AuO2Y [P63/mmc, No. 194] / DFT-LDA / volume 15.8 Å³/atom
alpha-niobium dioxide / HISS / volume 11.5 Å³/atom; vs experimental value: volume = 11.72 Å³/atom (diffraction)
GeO4Si [P-421m, No. 113] / rigid-ion Morse (force field) / volume 8.9 Å³/atom
Si4TaW [P4/nmm, No. 129] / MACE-MPA-0 (machine-learned potential) / volume 14.0 Å³/atom